DFT results

At the r²SCAN level, FePd3 (P63/mmc) shows a total magnetic moment per atom of 1.1 Bohr magnetons per atom. As measured, FePd3 (Pm-3m) has a saturation moment per atom of 1.147 μB (experimental moment per unit cell).
At the r²SCAN level, Cs4Pb9 (No. 107) shows an atomic volume of 48 Å³/atom.
At the r²SCAN level, Co6Ga2Se7S2 (No. 157) shows an atomic volume of 21 Å³/atom.
According to r²SCAN+rVV10, LiTi2Cl6 (No. 2) has a crystal density of 2.71 g/cm3, a decomposition energy (negative if stable) of 34 meV per atom and a cohesive energy of 4.12 eV atom⁻¹.
According to r²SCAN, CoNiGa2Ge (No. 156) has a calculated electronic band gap of 0.0 eV.
At the r²SCAN level, La2CuZrO6 (P21/c) shows an atomic volume of 13 Å³/atom.
At the optB86b-vdW level, HgPdSe2 (No. 12) shows a total magnetic moment per atom of 0.0 Bohr magnetons per atom.
At the GGA-PBE level, Li5Cu3O6(O2)2 (No. 12) shows an atomic volume of 10 Å³/atom.
According to HSE, cubic perovskite CsCdF3 (Pm-3m) has an atomic volume of 18 Å³/atom.
At the r²SCAN level, lithium tetrathioantimonate (No. 218) shows a crystal density of 2.61 g/cm3 and a cohesive energy of 3.31 eV atom⁻¹.
At the r²SCAN+rVV10 level, BeSe2O5 (C2) shows a decomposition energy (negative if stable) of -3 meV per atom.
According to GGA-PBE, Rb3Mn2Cl7 (I4/mmm) has a crystal density of 2.99 g/cm3, a decomposition energy (negative if stable) of 7 meV per atom and a cohesive energy of 3.27 eV atom⁻¹. When Rb3Mn2Cl7 (I4/mmm) is measured, the density is 3.06 g/cm³ (Sr3Ti2O7 type, X-ray density).
According to HSE, HgAu2SeS (Cm) has a calculated smallest direct band-gap energy Eg,dir of 1.75 eV.
At the r²SCAN level, UPdSn (P63mc) shows an E_form of -0.6 eV atom⁻¹.
At the GGA-PBE level, KIrS2 (No. 164) shows an atomic volume of 21 Å³/atom.
According to r²SCAN, NaOsO3 (No. 11) has an atomic volume of 11 Å³/atom.
According to GGA-PBE, half-Heusler MgCuBi (No. 216) has a total magnetic moment per atom of 0.0 Bohr magnetons per atom.
At the r²SCANh level, NiTa3S6 (P63/mcm) shows an atomic volume of 17 Å³/atom.
At the r²SCAN level, ZnBeCr4S8 (F-43m) shows a transport spin polarization for the optimal current direction of 0.0 %, a maximum altermagnetic splitting ΔE_max of 0.00 eV, an average altermagnetic (AM) splitting of opposite-spin bands of 0.000 eV and an energy of the lowest non-altermagnetic order relative to the lowest altermagnetic order of -25.9 meV per magnetic atom.
At the HSE level, AuOBr (No. 156) shows a calculated electronic band gap of 2.0 eV.
At the r²SCAN level, LuNiGa (No. 189) shows an atomic volume of 17 Å³/atom.
According to G0W0 from r²SCAN, ordered Hg2Br0.5Cl0.5 (No. 160) (start: r²SCAN) has a minimum direct gap from r²SCAN-based G₀W₀ of 1.93 eV and an offset of the smallest direct gap above the band gap in G0W0 starting from r2SCAN of 0.09 eV.
According to r²SCAN+U, CsMnVO4 (No. 1) has a total magnetic moment per atom of 0.0 Bohr magnetons per atom.
At the r²SCAN level, CuTaS2 (No. 186) shows an E_form of -0.9 eV atom⁻¹.
According to GGA-PBEsol, FeAl3O6 (R3) has a maximum local moment m_max of 3.69 μB, a μ0M of 0.00 T and an energy gain of the FM state over the most stable alternative spin configuration of -7 meV per magnetic atom.
According to r²SCAN+D4, Bi5Al3Br12 (No. 155) has a total magnetic moment per atom of 0.0 Bohr magnetons per atom.
At the r²SCAN level, FrMn2As2 (I4/mmm) shows an atomic volume of 28 Å³/atom.
At the GGA-PBE level, La2MnScO6 (No. 14) shows an E_form of -3.0 eV atom⁻¹.
According to r²SCAN, double perovskite NaLaMgTeO6 has a crystal density of 5.61 g/cm3, a decomposition energy (negative if stable) of -14 meV per atom and a cohesive energy of 5.02 eV atom⁻¹.
According to r²SCAN, Cu3Ga4AlO12 (No. 146) has a crystal density of 6.05 g/cm3 and a cohesive energy of 4.66 eV atom⁻¹.
At the GGA-PBE level, LuSbO2S (P2/c) shows an atomic volume of 20 Å³/atom.
According to r²SCAN, K2AgCuF6 (No. 127) has an atomic volume of 15 Å³/atom.